{"compound": "wurtzite Si0.5Ge0.5", "system": "(10-10) facet, H-terminated 6.8 Å slab", "method": "DFT-PBEsol", "slab thickness between the outermost non-H nuclei [Å]": 4.431, "shortest distance between non-H atoms [Å]": 2.382}
{"compound": "monoclinic MoP2", "space_group": "C2/m, no. 12", "system": "(100) facet, film thickness 11.1 Å", "method": "DFT-PBEsol", "work function Φ [eV]": 4.67}
{"compound": "3R-WS2", "space_group": "R3m", "system": "sheet, 1 layer", "method": "r²SCAN+rVV10", "IP [eV]": 5.89, "expt.": "WS2 (R3m): ionisation energy = 5.74 eV (film, 1 layer)"}
{"compound": "hexagonal ScCu2N2I", "space_group": "P-6m2, no. 187", "system": "(11-20) facet, film thickness 6.5 Å", "method": "DFT-r2SCAN", "density of states N(E) averaged over approximately EF ± 0.2 eV [states/eV per atom]": 0.666}
{"compound": "rhombohedral InSbTe3", "space_group": "R3m, no. 160", "system": "two-dimensional crystal, thickness 1 layer", "method": "PBE+D4", "remark": "doubtful: it includes the strain energy of another functional's geometry", "formation energy [eV/atom]": -0.10}
{"compound": "rhombohedral Pb4SnS5", "space_group": "R-3m, no. 166", "system": "substitutional Br on the S site (Br_S) (site 1 of 3), doped with 6.67% bromine", "method": "DFT-PBE", "a-axis lattice constant [Å]": 4.241, "unit-cell edge length c [Å]": 52.78, "⟨dNN⟩ (dopant site, 6-fold coordination) [Å]": 3.210, "ΔV_atom/V_atom [%]": 2.111}
{"compound": "rock-salt TiC", "system": "(110) facet, film thickness 12.3 Å", "method": "DFT-PBE", "mean nearest-neighbour distance [Å]": 2.114, "film thickness t from the outermost nuclear positions [Å]": 10.70, "minimum nearest-neighbour distance [Å]": 2.031}
{"compound": "wolframite InTaO4", "system": "(010) facet, film thickness 5.8 Å", "method": "DFT-r2SCAN", "CBM depth below vacuum [eV]": 4.00}
{"compound": "trigonal MoSi2C3", "space_group": "P3m1, no. 156", "system": "neutral Si vacancy (V_Si) (site 4 of 4), 48-atom supercell", "method": "DFT-PBEsol", "density of states N(E) averaged over approximately EF ± 0.4 eV [states/eV per atom]": 0.320}
{"compound": "HfNI", "system": "sheet", "method": "DFT-PBE", "CBM depth below vacuum [eV]": 4.06}
{"compound": "monoclinic ordered Mg0.25Cd0.5Zn0.25O", "space_group": "Pm, no. 6", "system": "substitutional As on the O site (As_O) (next to 1 Cd, 1 Mg and 2 Zn), doped with 6.25% arsenic", "method": "DFT-PBEsol", "a-axis lattice constant [Å]": 5.330, "b [Å]": 3.506, "unit-cell edge length c [Å]": 6.134, "⟨dNN⟩ (dopant site, 4-fold coordination) [Å]": 2.514, "ΔV_atom/V_atom [%]": 4.013}
{"compound": "ceria (CeO2)", "space_group": "Fm-3m", "system": "(111) surface, 6.2 Å film", "method": "DFT-PBE", "IP [eV]": 6.19, "expt.": "CeO2 (Fm-3m): ionisation energy = 7.55 eV (film, (111) face, photoelectron spectroscopy)"}
{"compound": "K2Na2Pb2PN3", "space_group": "Fmm2", "method": "PET-MAD-S 1.6 (machine-learned potential)", "formation energy [eV/atom]": 0.29}
{"compound": "monoclinic ordered Sn0.75Si0.25O2", "space_group": "P2, no. 3", "method": "DFT-PBEsol", "crystallographic density Dx [g/cm³]": 6.551, "mean nearest-neighbour distance [Å]": 1.901, "a-axis lattice constant [Å]": 4.586, "b [Å]": 5.592, "unit-cell edge length c [Å]": 5.065, "∠(a, c) of the conventional cell [deg]": 91.87}
{"compound": "rhombohedral Al2O3", "space_group": "R3m, no. 160", "system": "(11-20) facet, film thickness 4.5 Å", "method": "DFT (LDA)", "IP [eV]": 6.55}
{"compound": "B2 CoAl", "system": "substitutional Ru on the Al site (Ru_Al), 1/16 substitution", "method": "DFT-PBEsol", "energy of substitution [eV]": 2.67}
{"compound": "trigonal ordered AlP0.5As0.5", "space_group": "P3m1, no. 156", "system": "(11-20) facet, film thickness 5.9 Å", "method": "HSE06@PBE", "IP [eV]": 6.00}
{"compound": "orthorhombic PtSi", "system": "neutral B at an interstitial site (B_i), 32-atom cell, Si-rich growth conditions", "method": "SCAN", "remark": "doubtful: it includes the strain energy of another functional's geometry", "energy of formation [eV]": 4.33}
{"compound": "trigonal CrFeTe2", "space_group": "P-3m1, no. 164", "system": "(11-20) facet, film thickness 6.0 Å", "method": "DFT (LDA)", "net magnetic moment μ [Bohr magnetons per atom]": 1.23}
{"compound": "orthorhombic NbW2", "space_group": "Fmmm, no. 69", "system": "(010) facet, film thickness 11.4 Å", "method": "DFT-PBE", "density of states N(E) averaged over approximately EF ± 0.2 eV [states/eV per atom]": 0.789}
{"compound": "rhombohedral La2BiAlO6", "space_group": "R-3, no. 148", "method": "DFT-PBE", "theoretical band gap [eV]": 2.00}
{"compound": "monoclinic SnPtSSe3", "space_group": "Pm, no. 6", "system": "two-dimensional crystal, 4L", "method": "DFT-PBEsol", "remark": "doubtful", "CBM depth below vacuum [eV]": 4.58}
{"compound": "hexagonal close-packed Al", "system": "(10-10) facet, film thickness 9.8 Å", "method": "PW91", "density of states N(E) averaged over approximately EF ± 0.4 eV [states/eV per atom]": 0.465}
{"compound": "rhombohedral ordered In0.5Ga0.5S0.5Se0.5", "space_group": "R3m, no. 160", "system": "substitutional I on the S site (I_S) (next to 3 In), 1/8 substitution", "method": "rev-vdW-DF2", "remark": "doubtful", "net μ_spin per cell [μ_B]": 0.072, "largest single-site spin moment (m_max) [μ_B]": 0.003}